DFT results

formula, symmetry, method, remark, formation enthalpy [eV per atom], observed
Pb7SnS6Se2, P2/m, MACE-MPA-0 (machine-learned potential), -, -0.53, -
Sc2NbVO8, I-4m2, DFT (PBEsol), -, -2.96, -
Cd2HgS2Te, Cm, DFT (r2SCAN), -, -0.51, -
Mg4ZnTe5, R3m, DFT (PBEsol), -, -0.72, -
Au3Sn, Fm-3m, DFT (LDA), -, -0.05, -
Pd8Sn3, C2/m, DFT (PBEsol), -, -0.51, -
AlAs2GaIn2Sb2, Cm, PET-OMat-S+D3(BJ) (machine-learned potential), -, -0.13, -
Ag4CaMg2, I4/mmm, PBEsol+D3, -, -0.34, -
C6H6In2F2O4, P-1, rVV10, -, -0.73, -
Ba3O9Sc4, R-3, MACE-MPA-0 (machine-learned potential), -, -3.35, -
Y2AsTe, R-3m, PET-OMat-S (machine-learned potential), -, -1.53, -
anti-La2O3-type Mg3N2, -, hybrid DFT (HSE06), doubtful: it includes the strain energy of another functional's geometry, -0.65, Mg3N2 (Ia-3): formation enthalpy = -461.8 kJ/mol (298 K)
CrPt6W, Pmm2, PET-OMat-S (machine-learned potential), -, -0.25, -
V2Cu3Pd3, Fmmm, hybrid DFT (HSE06), -, -0.30, -
BaNi4O7, P63/m, DFT (PBEsol), -, -1.19, -
2H-SSeW, -, rev-vdW-DF2, -, -0.75, -
AlV3, P63/mmc, DFT (LDA), doubtful: it includes the strain energy of another functional's geometry, -0.03, -
GaIn4P4Sb, Imm2, DFT (r2SCAN), -, -0.31, -
AlGaNi2Sn, P2/m, hybrid DFT (HSE06), doubtful: it includes the strain energy of another functional's geometry, -0.44, -
UGe2, Cmmm, DFT (LDA), doubtful: it includes the strain energy of another functional's geometry, -0.18, formation enthalpy = -20.9 kcal/mol (298 K)
As3P2SbSc3Ti3, Cm, DFT (PBEsol), -, -1.12, -
Al2NiRu, P4/mmm, hybrid DFT (HSE06), doubtful: it includes the strain energy of another functional's geometry, -0.91, -
Hf4RhZr, P4/mmm, DFT (PBEsol), -, -0.29, -
Co5Ta3, Cmmm, hybrid DFT (HSE06), doubtful: it includes the strain energy of another functional's geometry, 0.20, -
Pt5Rh, P4/mmm, r²SCAN+rVV10, doubtful: it includes the strain energy of another functional's geometry, -0.01, -
Br4I2K2Ti, C2/m, DFT (r2SCAN), -, -1.66, -
C34H24S2, C2/c, r²SCAN+D4, -, -0.01, -
Ge2La2Te7, C2/m, DFT (r2SCAN), doubtful: it includes the strain energy of another functional's geometry, -0.66, -
NbSi, Cmmm, optB88-vdW, -, -0.24, -
In4N2PSb, Cm, rev-vdW-DF2, -, 0.29, -
K2SSe3Ta2, P3m1, PET-OMat-S (machine-learned potential), -, -0.95, -
B2Sc, Cmcm, DFT (r2SCAN), -, -0.41, "B2Sc (P6/mmm): formation enthalpy = -307 kJ/mol (298 K, solute-solvent drop calorimetry)"